{"formula": "monoclinic CaFeSbO5", "sg": "C2/c", "case": "cadmium replacing iron (CdFe), 1 in every 4 substituted", "xc": "HSE", "calculated largest spacing between adjacent energy levels near the Fermi level [eV]": 1.587, "calculated energy gap between occupied and unoccupied states [eV]": 1.587, "total spin magnetic moment of the cell [μB]": 6, "maximum site-projected spin moment [μB]": 3.967}
{"formula": "CsRbK2Cl4", "sg": "P2/m", "case": "neutral Cs vacancy, 32-atom cell", "xc": "DD-RSH-CAM", "remark": "doubtful: the k-mesh, or the interpolation on it, may be too coarse", "calculated largest spacing between adjacent energy levels near the Fermi level [eV]": 6.978, "calculated energy gap between occupied and unoccupied states [eV]": 1.036}
{"formula": "alpha-UH2O4", "xc": "DD-RSH-CAM", "calculated largest spacing between adjacent energy levels near the Fermi level [eV]": 5.904, "calculated energy gap between occupied and unoccupied states [eV]": 5.904}
{"formula": "monoclinic Cd2InAl3O8", "sg": "Cm", "case": "silver replacing cadmium (AgCd) (site 2 of 2), 1 in every 4 substituted", "xc": "HSE", "calculated largest spacing between adjacent energy levels near the Fermi level [eV]": 1.405, "calculated energy gap between occupied and unoccupied states [eV]": 1.405, "total spin magnetic moment of the cell [μB]": 1, "maximum site-projected spin moment [μB]": 0.365}
{"formula": "trigonal LaNiO6At", "sg": "P312", "xc": "HSE", "calculated largest spacing between adjacent energy levels near the Fermi level [eV]": 1.276, "calculated energy gap between occupied and unoccupied states [eV]": 1.276}
{"formula": "tetragonal WO3", "sg": "P4/ncc", "case": "tellurium replacing tungsten (TeW), 1 in every 8 substituted", "xc": "optPBE-vdW", "calculated largest spacing between adjacent energy levels near the Fermi level [eV]": 1.015, "calculated energy gap between occupied and unoccupied states [eV]": 1.015, "measured": "undoped WO3 (phase not stated): band gap = 2.8 eV (indirect, approximate)"}
{"formula": "triclinic Cs2Al2P2O9", "sg": "P-1", "case": "neutral vacant aluminum site (VAl), periodic cell with 45 atoms", "xc": "HISS", "calculated largest spacing between adjacent energy levels near the Fermi level [eV]": 3.071, "calculated energy gap between occupied and unoccupied states [eV]": 0.693, "total spin magnetic moment of the cell [μB]": 3, "maximum site-projected spin moment [μB]": 0.785}
{"formula": "CdZnO2", "sg": "Cm", "case": "neutral O vacancy (site 7 of 8), 32-atom cell", "xc": "HSE", "calculated largest spacing between adjacent energy levels near the Fermi level [eV]": 1.391, "calculated energy gap between occupied and unoccupied states [eV]": 1.391}
{"formula": "tetragonal SnGeSe4", "sg": "P-42c", "case": "neutral tin on the germanium site (SnGe), periodic cell with 24 atoms", "xc": "HSE", "calculated largest spacing between adjacent energy levels near the Fermi level [eV]": 1.525, "calculated energy gap between occupied and unoccupied states [eV]": 1.525}
{"formula": "hexagonal TlBr2I", "sg": "P63/mmc", "case": "tellurium replacing iodine (TeI), 1 in every 8 substituted", "xc": "HSE12s", "remark": "doubtful: differences from other cells or methods may come from unequal k-meshes, smearings or other settings", "calculated largest spacing between adjacent energy levels near the Fermi level [eV]": 1.224, "calculated energy gap between occupied and unoccupied states [eV]": 1.224}
{"formula": "tetragonal Ca3AsClBr2", "sg": "P4/mmm", "case": "antimony replacing arsenic (SbAs), 1 in every 4 substituted", "xc": "HSE", "calculated largest spacing between adjacent energy levels near the Fermi level [eV]": 2.524, "calculated energy gap between occupied and unoccupied states [eV]": 2.524}
{"formula": "trigonal SrNiTeO6", "sg": "P312", "case": "neutral strontium interstitial (Sr_i), periodic cell with 27 atoms", "xc": "r²SCANh", "remark": "doubtful", "calculated largest spacing between adjacent energy levels near the Fermi level [eV]": 0.793}
{"formula": "trigonal La5YO9", "sg": "P31m", "xc": "r²SCANh", "calculated largest spacing between adjacent energy levels near the Fermi level [eV]": 5.123, "calculated energy gap between occupied and unoccupied states [eV]": 5.123}
{"formula": "tetragonal GdTl9Te6", "sg": "I4/m", "case": "zinc replacing thallium (ZnTl) (9-fold site), 1 in every 18 substituted", "xc": "HSEsol", "calculated largest spacing between adjacent energy levels near the Fermi level [eV]": 0.353, "total spin magnetic moment of the cell [μB]": 13, "maximum site-projected spin moment [μB]": 7.081}
{"formula": "rhombohedral Pb2HfSnO6", "sg": "R3", "case": "neutral hafnium on the lead site (HfPb) (site 1 of 2), periodic cell with 30 atoms", "xc": "HSE", "calculated largest spacing between adjacent energy levels near the Fermi level [eV]": 2.922, "calculated energy gap between occupied and unoccupied states [eV]": 2.922}
{"formula": "orthorhombic MgCdZnSe3", "sg": "Imm2", "case": "aluminum replacing zinc (AlZn), 1 in every 5 substituted", "xc": "GGA-PBEsol", "calculated largest spacing between adjacent energy levels near the Fermi level [eV]": 1.217, "calculated energy gap between occupied and unoccupied states [eV]": 0.000}
{"formula": "monoclinic Cs3Li2Br5", "sg": "Cm", "case": "iodine replacing bromine (IBr) (3-fold site), 1 in every 15 substituted", "xc": "GW (G₀W₀@r²SCAN)", "calculated largest spacing between adjacent energy levels near the Fermi level [eV]": 6.217, "calculated energy gap between occupied and unoccupied states [eV]": 6.217}
{"formula": "monoclinic Sr4P2ClBr", "sg": "P2/m", "xc": "GGA-PBEsol", "calculated largest spacing between adjacent energy levels near the Fermi level [eV]": 1.348, "calculated energy gap between occupied and unoccupied states [eV]": 1.348}
{"formula": "Ba3OS2", "sg": "P-3m1", "xc": "DD-r²SCANH", "calculated largest spacing between adjacent energy levels near the Fermi level [eV]": 3.702, "calculated energy gap between occupied and unoccupied states [eV]": 3.702}
{"formula": "AuAgF6", "sg": "P312", "case": "Cl substituting for F, 1 in 18", "xc": "HSE", "calculated largest spacing between adjacent energy levels near the Fermi level [eV]": 2.251, "calculated energy gap between occupied and unoccupied states [eV]": 2.251}
{"formula": "Lu2Si2O7", "sg": "C2/m", "case": "Te substituting for Si, 1 in 6", "xc": "LC-ωPBE", "calculated largest spacing between adjacent energy levels near the Fermi level [eV]": 10.14, "calculated energy gap between occupied and unoccupied states [eV]": 10.14, "measured": "undoped Lu2Si2O7 (C2/m): optical gap = 7.15 eV (10 K, exciton peak in synchrotron VUV luminescence excitation)"}
{"formula": "tetragonal MgCd4S3Te2", "sg": "I-4m2", "xc": "HSE", "calculated largest spacing between adjacent energy levels near the Fermi level [eV]": 1.766, "calculated energy gap between occupied and unoccupied states [eV]": 1.766}
{"formula": "orthorhombic PbCl2", "case": "thallium replacing lead (TlPb), 1 in every 8 substituted", "xc": "DD-r²SCANH", "calculated largest spacing between adjacent energy levels near the Fermi level [eV]": 3.214, "calculated energy gap between occupied and unoccupied states [eV]": 1.531, "total spin magnetic moment of the cell [μB]": 1, "maximum site-projected spin moment [μB]": 0.373, "measured": "undoped PbCl2 (orthorhombic, Pnma): band gap = 4.88 eV (298 K)"}
{"formula": "monoclinic ZrSe2Br2", "sg": "C2/m", "case": "chlorine replacing bromine (ClBr), 1 in every 12 substituted", "xc": "HSE06+D3", "calculated largest spacing between adjacent energy levels near the Fermi level [eV]": 2.074, "calculated energy gap between occupied and unoccupied states [eV]": 2.074}
{"formula": "orthorhombic Y3NbO7", "sg": "C2221", "xc": "r²SCAN+D3(BJ)-ATM", "calculated largest spacing between adjacent energy levels near the Fermi level [eV]": 3.356, "calculated energy gap between occupied and unoccupied states [eV]": 3.356}
{"formula": "tetragonal Li2BF5", "sg": "I41/amd", "case": "neutral vacant fluorine site (VF) (4-fold site), periodic cell with 32 atoms", "xc": "PBEsol0", "calculated largest spacing between adjacent energy levels near the Fermi level [eV]": 7.614, "calculated energy gap between occupied and unoccupied states [eV]": 2.254, "total spin magnetic moment of the cell [μB]": 1, "maximum site-projected spin moment [μB]": 0.020}
{"formula": "orthorhombic K2TiAs2", "sg": "Ibam", "case": "niobium replacing titanium (NbTi), 1 in every 6 substituted", "xc": "HSE12", "remark": "doubtful", "calculated largest spacing between adjacent energy levels near the Fermi level [eV]": 0.638}
{"formula": "tetragonal AgTlI2", "sg": "I4/mcm", "xc": "HSE", "calculated largest spacing between adjacent energy levels near the Fermi level [eV]": 2.246, "calculated energy gap between occupied and unoccupied states [eV]": 2.246}
{"formula": "PtTe2", "case": "2D slab", "xc": "HISS", "calculated largest spacing between adjacent energy levels near the Fermi level [eV]": 1.281, "calculated energy gap between occupied and unoccupied states [eV]": 1.281}
{"formula": "2H delafossite CuAlO2", "xc": "optB86b-vdW", "calculated largest spacing between adjacent energy levels near the Fermi level [eV]": 2.045, "calculated energy gap between occupied and unoccupied states [eV]": 2.045}
{"formula": "Cd5HgS2Se4", "sg": "P3", "case": "Sb substituting for S (next to 3 Cd and 1 Hg), 25% Sb", "xc": "PBEsol+D3", "calculated largest spacing between adjacent energy levels near the Fermi level [eV]": 0.235, "calculated energy gap between occupied and unoccupied states [eV]": 0.000}
{"formula": "t-HfO2", "case": "iron replacing hafnium (FeHf), 1 in every 16 substituted", "xc": "HSE", "calculated largest spacing between adjacent energy levels near the Fermi level [eV]": 2.136, "calculated energy gap between occupied and unoccupied states [eV]": 2.136, "total spin magnetic moment of the cell [μB]": 4, "maximum site-projected spin moment [μB]": 3.384, "measured": "undoped HfO2 (phase not stated): band gap = 5.68 eV"}